At the DFT-LDA level, Sr2Co3O5 (Immm) shows an average DOS within approximately ±0.2 eV of the Fermi level of 0.970 states/eV per atom, a spin polarisation in the vicinity of the Fermi level of -67.08 % and a maximum site-projected spin moment of 2.081 μ_B.
At the MACE-MPA-0 (machine-learned potential) level, FeMoAl (P-3m1) (remark: not the ground state) shows a Debye characteristic temperature from elastic data of 387.5 K.
At the GGA-PBEsol level, MoRhP (P-62m) shows an average DOS within approximately ±0.2 eV of the Fermi level of 0.455 states/eV per atom, an arithmetic mean of the Voigt and Reuss shear moduli of 123.6 GPa, a Young's modulus (Voigt–Reuss–Hill average) of 321.7 GPa, a single-crystal elastic constant C11 of 439.0 GPa, a single-crystal elastic constant C12 of 242.5 GPa and a single-crystal elastic constant C13 of 166.0 GPa.
At the MACE-MPA-0 (machine-learned potential) level, Ca2Zn3 (Immm) (remark: without LO-TO splitting) shows a highest Γ-point phonon frequency of 165 cm-1.
At the HSE level, In2O3 (C2/m) (-1.5% uniaxial strain along [100]) (remark: without LO-TO splitting) shows a highest Γ-point phonon frequency of 667 cm-1. Experimentally, In2O3 (Ia-3) has a highest zone-centre phonon of 636 cm⁻¹ (at 10 K, by Raman spectroscopy, on a single crystal).
According to r2SCAN+rVV10, NbRuIrCo (Pmmm) (-1.6% biaxial strain in the (001) plane) has a mean atomic volume of 13.4 Å³/atom.
At the LAK level, Rb4GaBr5 (I4) (remark: doubtful: it includes the strain energy of another functional's geometry) shows an enthalpy of formation of -1.85 eV per atom.
According to GGA-PBEsol, Ti3RhNi2 (P4/mmm) has an average DOS within approximately ±0.2 eV of the Fermi level of 1.267 states/eV per atom.
At the PET-OMAD-S (machine-learned potential) level, MgCdSe2 (P-4m2) shows a mean atomic volume of 27.1 Å³/atom.
According to WC, CsAu2F3 (Immm) (on the lattice of CsAg2F3) has an average DOS within approximately ±0.2 eV of the Fermi level of 0.311 states/eV per atom.
At the HSE level, CuNbO3 (C2/m) (-1% biaxial strain in the (001) plane) shows a lowest optical phonon frequency at Γ (imaginary shown as negative) of 43.05 cm-1.
According to r²SCAN, Ba2SrCaS4 (P2/m) has a lowest optical phonon frequency at Γ (imaginary shown as negative) of 69.82 cm-1, a mean phonon thermal conductivity κ_ph at a temperature of 300 K of 4.202 W m-1 K-1 and an average lattice thermal conductivity of the isotopically pure crystal at room temperature of 4.222 W m-1 K-1.
At the GGA-PBEsol level, cubic perovskite CsCdCl3 shows an electron effective mass m* of 0.24 m_0.
At the SevenNet-l3i5 (machine-learned potential) level, Ti3NbCN3 (Pmm2) shows a mean atomic volume of 10.1 Å³/atom.
At the SCAN level, BaSrGe2O6 (Fm-3m) shows a mean atomic volume of 11.6 Å³/atom.
According to MACE-MPA-0 (machine-learned potential), VPtO4 (I4_1md) (remark: not the ground state) has a lowest optical phonon frequency at Γ (imaginary shown as negative) of 130.0 cm-1.